Calculated properties

With HSE06 hybrid DFT, we obtain for SrMg2P2 (P-3m1, trigonal) a calculated least direct gap of 2.99 eV and a calculated band gap with spin-orbit coupling of 2.09 eV.

With HSE06 hybrid DFT, we obtain for BaB3N4H (Pnma, orthorhombic) a calculated least direct gap of 3.79 eV.

Calculations on Sc2AlSiSe4 (P-3m1, trigonal) with HSE06 hybrid DFT yield a calculated least direct gap of 1.53 eV and a density of 3.67 g/cm³.

Calculations on lanthanum tungsten nitride (R3c, rhombohedral) with HSE06 hybrid DFT yield a calculated least direct gap of 2.22 eV. Experiment gives it a smallest direct gap of 2.2 eV (powder).

With HSE06 hybrid DFT, we obtain for Li4(C2)(CN2) (P4/mmm, tetragonal) a calculated least direct gap of 5.10 eV.

With HSE06+D3, we obtain for AuGaS2 (Ibam, orthorhombic) a calculated least direct gap of 1.32 eV, a calculated band gap with spin-orbit coupling of 1.20 eV, a density of 6.64 g/cm³ and an energy above competing phases of -9 meV/atom.

Calculations on alpha-hafnium nitride iodide with HSEsol yield a calculated least direct gap of 2.54 eV and a density of 7.39 g/cm³.

With r2SCAN meta-GGA, we obtain for barium tetragermanate-type BaSi4O9 (P321, trigonal) a calculated least direct gap of 5.32 eV.

With HSE06 hybrid DFT, we obtain for CuZn2AlSe4 (I-42m, tetragonal) a calculated least direct gap of 2.25 eV.

Calculations on ordered Mg0.8Zn0.2Se (I-4, tetragonal) with r²SCAN+rVV10 yield a calculated least direct gap of 3.01 eV.

With HSE06 hybrid DFT, we obtain for La2Th2O7 (Fd-3m) a calculated least direct gap of 3.53 eV.

With HSE06 hybrid DFT, we obtain for ordered InAlTe0.5S2.5 (P3_1, trigonal) a calculated least direct gap of 2.78 eV, a calculated band gap with spin-orbit coupling of 2.65 eV, a density of 3.69 g/cm³ and an energy above competing phases of 44 meV/atom.